| Compound | Symmetry | Case | Method | Result | expt. |
|---|---|---|---|---|---|
| WTaGe2Si2 | Amm2 | - | r2SCAN meta-GGA | density of states within about 0.2 eV of the Fermi level 0.238 states/eV per atom | - |
| NaRbHI | P4mm | tellurium atom occupying an iodine lattice site, 25% Te | r2SCAN meta-GGA | net spin moment of the cell 1 μB; largest spin moment on one atom 0.401 μB | - |
| GeSi3(100) surface | C2 | 13.5 Å film, hydrogen-capped | GGA-PBE | work function 4.19 eV | - |
| NiPdGeSi(010) surface | Pmc21 | 12.1 Å film | GGA-PBE | mean distance to the nearest neighbour 2.374 Å; distance between the film's outermost nuclei 10.79 Å; shortest distance between two atoms 2.340 Å | - |
| cadmium mercury sulfide CdHgS2 | Pmn21 | (100) surface, 4.2 Å film | GGA-PBEsol | electron affinity 4.02 eV | - |
| GaIn3As2P2 | Amm2 | - | HSE06 hybrid DFT | calculated band gap 0.93 eV | - |
| intermetallic TiNbRu2(110) surface | Fm-3m | 4.4 Å film | r2SCAN meta-GGA | work function 4.33 eV | - |
| ZrTiO4 (zirconium titanate) | I-4m2 | - | GGA-PBEsol | formation energy -3.31 eV/atom | ZrTiO4 (alloy, Pbcn): formation enthalpy -2024 kJ/mol, or -3.496 eV/atom (298.15 K, oxide-melt solution calorimetry) |